Calculated properties

[r²SCAN] Hg₇SrCs₁₆I₈Br₂₄ (Cm), (0 0 1) face: surface energy = 0.07 J/m2
[r²SCAN] AgYSi (P6̄2m): γ (most stable face and termination) = 1.33 J/m2
[the study of a defect (r2SCAN, against HSE06's band edges)] MoCu₂O₄ (Fddd), point defect Cr_Mo: defect formation energy at mid-gap under the most favorable growth conditions = 1.13 eV
[r2SCAN+rVV10] hexagonal GaTe: B_0 = 26 GPa; vs expt.: GaTe (C2/m): bulk modulus 36.1 GPa (high-pressure diffraction)
[HSE] AlGaBaO₄ (C2): volume = 15.4 Å³/atom
[r²SCAN] ZnLuGe₂ (P4/mmm): B_0 = 83 GPa
[r²SCAN] Tb4Rh7As6 (Im-3m), (110) surface: surface energy = 1.48 J/m2
[r²SCAN] TiMo3B4 (Amm2): volume = 10.3 Å³/atom